Calculated properties

BaRhFeO4 (Pmmn)
functional: PBE+U
a-axis lattice constant: 6.205 Å
b-axis lattice constant: 12.30 Å
c lattice constant: 5.317 Å

Cd2Hg2SeTe3 (R3m), under biaxial strain of +1.5% in the (0001) plane
functional: DFT (r2SCAN)
a-axis lattice constant: 4.650 Å
c lattice constant: 44.11 Å
density: 6.560 g/cm^3
mean nearest-neighbor separation: 2.786 Å
shortest bond length from Te to its first coordination sphere: 2.835 Å
maximum first-shell bond length around tellurium: 2.848 Å

ordered Hf0.5Zr0.5O2 (Cmmm), under biaxial strain of -2% in the (001) plane
functional: DFT (PBEsol)
a-axis lattice constant: 6.691 Å
b-axis lattice constant: 6.705 Å
c lattice constant: 3.265 Å
density: 7.566 g/cm^3
mean nearest-neighbor separation: 2.052 Å
shortest bond length from O to its first coordination sphere: 2.040 Å

t-Te, under biaxial strain of +2.4% in the (0001) plane
functional: PBE+D3(BJ)
a-axis lattice constant: 4.413 Å
c lattice constant: 5.865 Å
density: 6.425 g/cm^3
mean nearest-neighbor separation: 2.906 Å
shortest bond length from Te to its first coordination sphere: 2.906 Å
maximum first-shell bond length around tellurium: 2.906 Å
experiment: unstrained Te (hexagonal-rhombohedral, metallic, P3121): density 6.24 g/cm³; unstrained Te (α (γSe type), P3121): a = 4.457, c = 5.926 Å (298 K)

CoNi3Si8 (Pm-3m), under biaxial strain of -1% in the (111) plane
functional: DFT (PBE)
a-axis lattice constant: 5.382 Å
density: 4.896 g/cm^3
mean nearest-neighbor separation: 2.317 Å
shortest bond length from Ni to its first coordination sphere: 2.332 Å
maximum first-shell bond length around nickel: 2.350 Å
strain perpendicular to the (111) plane: 0.615 %

calcite-type InBO3 (R-3c), -1% biaxial strain in the (0001) plane
functional: DFT (PBEsol)
a-axis lattice constant: 4.808 Å
c lattice constant: 15.64 Å
density: 5.526 g/cm^3
mean nearest-neighbor separation: 1.536 Å
shortest bond length from B to its first coordination sphere: 1.379 Å
maximum first-shell bond length around boron: 1.379 Å
experiment: unstrained InBO3 (G0_1 (calcite type), R-3c): a = 4.78, c = 15.49 Å

Cd2Zn2S3Se (P3m1)
functional: DFT (PBEsol)
a-axis lattice constant: 3.995 Å
c lattice constant: 13.18 Å
density: 4.839 g/cm^3
mean nearest-neighbor separation: 2.420 Å
shortest bond length from Zn to its first coordination sphere: 2.308 Å
maximum first-shell bond length around zinc: 2.447 Å

K2NaAlF6 (Fm-3m)
functional: DFT (PBEsol)
a-axis lattice constant: 8.121 Å
density: 3.003 g/cm^3
mean nearest-neighbor separation: 2.073 Å
shortest bond length from Na to its first coordination sphere: 2.241 Å
maximum first-shell bond length around sodium: 2.241 Å
experiment: a = 8.122 Å (cubic elpasolite), density 2.99 g/cm³ (elpasolite, measured specific gravity)

Nb2Se5 (I4/mmm), 4 GPa
functional: DFT (PBEsol)
a-axis lattice constant: 6.824 Å
c lattice constant: 10.31 Å
density: 4.015 g/cm^3
mean nearest-neighbor separation: 2.375 Å
shortest bond length from Se to its first coordination sphere: 2.305 Å
maximum first-shell bond length around selenium: 2.428 Å

IrPtNiAl3 (P4mm)
functional: DFT (PBEsol)
a-axis lattice constant: 2.936 Å
c lattice constant: 9.157 Å
density: 11.08 g/cm^3
mean nearest-neighbor separation: 2.549 Å

Mn5Sn3Ge4 (I4mm)
functional: DFT (PBE)
a-axis lattice constant: 8.044 Å
c lattice constant: 6.364 Å

Ba2TiSnO6 (P4/mmm), at 5 GPa
functional: DFT (PBEsol)
a-axis lattice constant: 4.021 Å
c lattice constant: 8.004 Å
density: 6.892 g/cm^3
mean nearest-neighbor separation: 2.141 Å

Na2Ge2Se5 (Cmcm), uniaxially strained by -1.6% along [010]
functional: DFT (PBEsol)
a-axis lattice constant: 13.44 Å
b-axis lattice constant: 13.16 Å
c lattice constant: 11.00 Å
density: 4.004 g/cm^3
mean nearest-neighbor separation: 2.489 Å
shortest bond length from Se to its first coordination sphere: 2.304 Å
experiment: Na2Ge2Se5 (Cmcm): a = 13.507, b = 13.363, c = 11.034 Å (diffraction, on the paper's own axes); unstrained Na2Ge2Se5 (orthorhombic, first modification): density 4.071 g/cm³ (X-ray density)

SnBi2P2I2 (R3m)
functional: PBE+D3(BJ)
a-axis lattice constant: 3.942 Å
c lattice constant: 44.46 Å
density: 7.097 g/cm^3
mean nearest-neighbor separation: 2.923 Å

ordered Ga0.25Al0.75As (P2/m), under biaxial strain of -1% in the (100) plane
functional: DFT (PBE)
a-axis lattice constant: 6.132 Å
b-axis lattice constant: 3.763 Å
c lattice constant: 6.510 Å
density: 4.978 g/cm^3
mean nearest-neighbor separation: 2.637 Å
shortest bond length from As to its first coordination sphere: 2.614 Å

ordered HgS0.75Te0.25 (I-42m), under biaxial strain of +2.4% in the (001) plane
functional: DFT (PBEsol)
a-axis lattice constant: 6.194 Å
c lattice constant: 23.23 Å
density: 7.647 g/cm^3
mean nearest-neighbor separation: 2.594 Å
shortest bond length from Te to its first coordination sphere: 2.767 Å
maximum first-shell bond length around tellurium: 2.800 Å

ordered Hf0.25Zr0.75O2 (Amm2), 10 GPa
functional: DFT (PBE)
a-axis lattice constant: 3.567 Å
b-axis lattice constant: 7.132 Å
c lattice constant: 10.26 Å
density: 7.381 g/cm^3
mean nearest-neighbor separation: 2.072 Å
shortest bond length from O to its first coordination sphere: 2.063 Å

FeNi6O8 (R-3m)
functional: PBE+U
a-axis lattice constant: 5.960 Å
c lattice constant: 14.52 Å

CdSnO2 (P4mm)
functional: r²SCAN+D3(BJ)
a-axis lattice constant: 3.887 Å
c lattice constant: 4.420 Å
density: 6.543 g/cm^3
mean nearest-neighbor separation: 2.186 Å
shortest bond length from Sn to its first coordination sphere: 2.170 Å
maximum first-shell bond length around tin: 2.170 Å

HfPtSe4 (P2/m)
functional: PBE+D3(BJ)
a-axis lattice constant: 5.878 Å
b-axis lattice constant: 3.743 Å
c lattice constant: 6.112 Å
density: 8.521 g/cm^3
mean nearest-neighbor separation: 2.575 Å
β (conventional cell): 92.19 degrees

KMnP (P4/nmm), 4 GPa
functional: DFT (PBE)
remark: not the ground state
a-axis lattice constant: 3.734 Å
c lattice constant: 8.240 Å
density: 3.614 g/cm^3
mean nearest-neighbor separation: 2.548 Å
shortest bond length from K to its first coordination sphere: 3.077 Å
maximum first-shell bond length around potassium: 3.601 Å
experiment: KMnP (P4/nmm) at ambient pressure: a = 4.235 Å (powder, 12 K, neutron diffraction)

Zn2AsBr (P2)
functional: PBE+D3(BJ)
a-axis lattice constant: 7.045 Å
b-axis lattice constant: 4.109 Å
c lattice constant: 9.392 Å
density: 5.232 g/cm^3
mean nearest-neighbor separation: 2.418 Å
β (conventional cell): 90.22 degrees

Zn3P2O8 (C2/c), uniaxially strained by +2.4% along [001]
functional: DFT (PBE)
a-axis lattice constant: 8.318 Å
b-axis lattice constant: 5.613 Å
c lattice constant: 15.99 Å
density: 3.546 g/cm^3
mean nearest-neighbor separation: 1.637 Å
shortest bond length from P to its first coordination sphere: 1.526 Å
experiment: Zn3P2O8 (C2/c): a = 8.14, b = 5.63, c = 15.04 Å (on the paper's own axes); unstrained Zn3P2O8 (monoclinic, C2/c): density 3.83 g/cm³

Si3Ge2Sn (Imm2), uniaxially strained by -1.6% along [100]
functional: DFT (PBEsol)
a-axis lattice constant: 4.033 Å
b-axis lattice constant: 3.965 Å
c lattice constant: 17.22 Å
density: 4.201 g/cm^3
mean nearest-neighbor separation: 2.426 Å
shortest bond length from Si to its first coordination sphere: 2.388 Å

orthorhombic tridymite (SiO2) (C2221), uniaxially strained by +1% along [001]
functional: DFT (PBE)
a-axis lattice constant: 5.068 Å
b-axis lattice constant: 8.874 Å
c lattice constant: 8.480 Å
density: 2.092 g/cm^3
mean nearest-neighbor separation: 1.619 Å
shortest bond length from Si to its first coordination sphere: 1.615 Å
experiment: SiO2 (C2221): a = 5.034, b = 8.755, c = 8.212 Å (diffraction, on the paper's own axes); unstrained SiO2 (α-tridymite, C2221): density 2.26 g/cm³ (natural mineral)

CaZn2 (P6/mmm), under biaxial strain of +2% in the (0001) plane
functional: DFT (r2SCAN)
a-axis lattice constant: 4.527 Å
c lattice constant: 3.655 Å
density: 4.374 g/cm^3
mean nearest-neighbor separation: 2.805 Å
shortest bond length from Zn to its first coordination sphere: 2.613 Å
maximum first-shell bond length around zinc: 2.613 Å

HfZr3WC5 (R3m), -1.5% uniaxial strain along [11-20]
functional: DFT (PBEsol)
a-axis lattice constant: 3.233 Å
c lattice constant: 39.93 Å
density: 9.678 g/cm^3
mean nearest-neighbor separation: 2.263 Å
shortest bond length from Hf to its first coordination sphere: 2.270 Å
maximum first-shell bond length around hafnium: 2.312 Å

Y2ScInN4 (R3m), 8 GPa
functional: DFT (PBEsol)
a-axis lattice constant: 3.308 Å
c lattice constant: 31.78 Å
density: 6.510 g/cm^3
mean nearest-neighbor separation: 2.303 Å
shortest bond length from Y to its first coordination sphere: 2.339 Å
maximum first-shell bond length around yttrium: 2.381 Å

RuCoP3 (P-4c2)
functional: DFT (PBE)
a-axis lattice constant: 5.150 Å
c lattice constant: 10.26 Å

KYAl2Sb2 (Pmm2), 3 GPa
functional: DFT (PBE)
a-axis lattice constant: 3.967 Å
b-axis lattice constant: 4.299 Å
density: 4.389 g/cm^3
mean nearest-neighbor separation: 2.858 Å
Al-site bond distance averaged over the first neighbor shell: 2.644 Å

Ag2H2PCl (Amm2), 6 GPa
functional: PBE+D3(BJ)
a-axis lattice constant: 3.451 Å
b-axis lattice constant: 4.104 Å
c lattice constant: 10.99 Å
density: 6.063 g/cm^3
mean nearest-neighbor separation: 1.912 Å
shortest bond length from Ag to its first coordination sphere: 2.062 Å

KSrZrNbO6 (F-43m)
functional: DFT (r2SCAN)
a-axis lattice constant: 8.154 Å
density: 4.984 g/cm^3
mean nearest-neighbor separation: 2.177 Å